First-principles data

Within PET-OMat-S (machine-learned potential), Cs4I3Br (space group Pm-3m) is found to have a bulk elastic modulus of 9 GPa.

An As atom occupying a Se lattice site (As(Se)) in palladium selenide PdSe₂ (space group Pa3̄) (1 in 16) was studied in PW91 (remark: doubtful: it includes the strain energy of another functional's geometry), where its substitution energy equals -0.23 eV.

Within PBEsol, the barium tin ruthenium oxide Ba₃Sn₂RuO₉ (space group P3̄m1) is found to have a ΔE_f of -2.12 eV per atom.

the nickel aluminum antimonide Ni₃Al₂Sb₂ (space group Cm) was studied in PBE, where its shortest interatomic distance equals 2.459 angstrom.

The (001) surface plane of rock-salt HfN (11.3 Å film) was studied in PBE, where its electron work function equals 2.23 eV. As measured, HfN (Fm-3m) has a work function of 3.7 eV.

The (110) surface plane of 3C-CSi (space group F4̄3m) (6.2 Å film, hydrogen-capped) was studied in HSE06@PBE, where its calculated bandgap equals 3.44 eV. As measured, bulk CSi (3C, F-43m) has a band gap of 2.36 eV (300 K).

ZnCdGeSiO6 (space group R3) was studied in PBE, where its ΔE_f equals -1.73 eV per atom.

P substituting for Ge in Si2CGe (space group P3m1) (1 in 9) was studied in PBE, where its D(E) averaged from about 0.4 eV below to about 0.4 eV above E_F equals 0.234 states/eV per atom.

Within rev-vdW-DF2, Mg substituting for Li in ferroelectric LiTaO3 (space group R3c) (1 in 8) (remark: doubtful: it includes the strain energy of another functional's geometry) is found to have a substitution energy of 0.26 eV.

An Y atom occupying a Zr lattice site (Y(Zr)) in ordered Hf₀.₅Zr₀.₅O₂ (space group P2₁) (1 in 4) was studied in PBE, where its unit-cell parameter a equals 5.259 angstrom, its b equals 5.243 angstrom, its lattice parameter c equals 5.381 angstrom, its average of the 7 shortest interatomic distances from the doping site equals 2.289 angstrom and its relative change in mean atomic volume equals 2.207 %.

A (100)-oriented film of vanadium oxide VO₂ (about 11 Å thick) was studied in vdW-DF2, where its D(E) averaged from about 0.2 eV below to about 0.2 eV above E_F equals 0.410 states/eV per atom, its spin polarisation in the vicinity of the Fermi level equals 98.09 % and its maximum site-projected spin moment equals 1.266 μB.

A neutral missing Mn atom (v(Mn)) in pyrolusite (MnO₂) (24-atom cell, Mn-rich) was studied in LDA (remark: doubtful: it includes the strain energy of another functional's geometry), where its ΔE_f equals 7.21 eV.

Within SCAN, the hafnium niobium nitride HfNb₈N₉ (space group I4₁md) (far pair) (remark: doubtful: it includes the strain energy of another functional's geometry) is found to have a pair association energy (negative favors association) of 0.043 eV.

Within PBE, the (0001) surface plane of Ru (4.3 Å film) is found to have an electron work function of 5.00 eV. When it is measured, the work function is 5.4 eV ((0001) face).

Within r2SCAN, the (100) surface of PtNiSi2 (space group Pmn21) (5.3 Å film) (remark: doubtful: it includes the strain energy of another functional's geometry) is found to have a γ_surf of 1.68 J m⁻².

A neutral Al-on-In antisite (Al(In)) (site 2 of 2) in ordered InAl₀.₅Ga₀.₅S₃ (space group R3) (30-atom cell) was studied in PBEsol, where its calculated largest E_g near the Fermi energy equals 0.925 eV and its calculated E_LUMO − E_HOMO equals 0.925 eV.

The (112̄0) surface plane of CuPt-ordered In₀.₅Ga₀.₅P (8.0 Å film) was studied in HSE06@PBE, where its calculated direct band gap equals 2.303 eV. In experiments on bulk In0.5Ga0.5P (CuPt-ordered, R3m), the band gap is 1.85 eV (298 K, ordered alloy, smallest gap observed).

Within PBE, the titanium nitride TiN is found to have a ΔE_f of -1.74 eV per atom. In the lab, it shows a formation enthalpy of -336.2 kJ/mol (B1, 298 K).

A neutral missing Al atom (v(Al)) in zinc-blende AlP (54-atom cell, P-rich) was studied in r2SCAN, where its ΔE_f equals 4.00 eV.

P substituting for Se (site 1 of 4) in NbW3Se8 (space group Pmm2) (12.5% P) was studied in LAK, where its D(E) averaged from about 0.4 eV below to about 0.4 eV above E_F equals 0.410 states/eV per atom.

the tin vanadium oxide Sn₃V₂O₈ (space group C2) was studied in LDA+U, where its harmonic mean of the directional hole effective masses equals 1.199 m0.

Within PBEsol, a neutral H interstitial defect (Hᵢ) in AlAsIn₂Sb₂ (space group P3m1) (24-atom cell) is found to have a calculated E_LUMO − E_HOMO of 0.000 eV.

The (010) surface of SnGe2C3 (space group Imm2) (5.0 Å film, hydrogen-capped) was studied in PBE, where its E_vac − E_CBM equals 1.77 eV.

rock-salt BaS (space group Fm-3m) was studied in PBEsol, where its unit-cell parameter a equals 6.343 angstrom, its volumetric mass density equals 4.410 g/cm3, its mean NN distance equals 3.171 angstrom and its shortest interatomic distance equals 3.171 angstrom. Measurements on it find a = 6.38 Å (cF8) and a density of 4.25 g/cm³ (given as specific gravity).

The (110) surface of BN (space group F-43m) (11.5 Å film) was studied in r²SCAN+rVV10 (remark: doubtful: it includes the strain energy of another functional's geometry), where its γ_surf equals 3.30 J m⁻².

An Au atom occupying a Pb lattice site (Au(Pb)) in B1 PbSe (1 in 16) was studied in PBE (remark: doubtful), where its net spin magnetic moment per cell equals 0.435 μB and its maximum site-projected spin moment equals 0.068 μB.

The (001) surface of rock-salt TiC (space group Fm-3m) (12.9 Å film) was studied in PBE, where its electron work function equals 4.52 eV. When it is measured, the work function is 3.8 eV ((001) face, experiment quoted from Oshima et al.).

Within PBE, the (112̄0) surface plane of Cd₂STe₂Zn (space group P3m1) (8.6 Å film) (remark: doubtful: it includes the strain energy of another functional's geometry) is found to have a γ_surf of 0.18 J m⁻².

A neutral Zn interstitial (Znᵢ) in ordered Mg₀.₅Zn₀.₅GeO₃ (space group R3) (40-atom cell, from the pure elements) was studied in LDA (remark: doubtful: it includes the strain energy of another functional's geometry), where its ΔE_f equals 3.65 eV.

Within r2SCAN, Zn substituting for Tl in Tl3SbTe3 (space group R3m) (16.7% Zn) is found to have a lattice parameter c of 7.578 angstrom, an average of the 12 shortest interatomic distances from the doping site of 3.879 angstrom and a relative change in mean atomic volume of 1.908 %.

Within vdW-DF-cx, SnSi2CGe2 (space group Imm2) is found to have a D(E) averaged from about 0.2 eV below to about 0.2 eV above E_F of 0.226 states/eV per atom.

ordered SrAl₁.₅In₀.₅S₄ (space group Pm) was studied in PBE+D3(BJ) (remark: doubtful), where its harmonic mean of the directional hole effective masses equals 0.958 m0.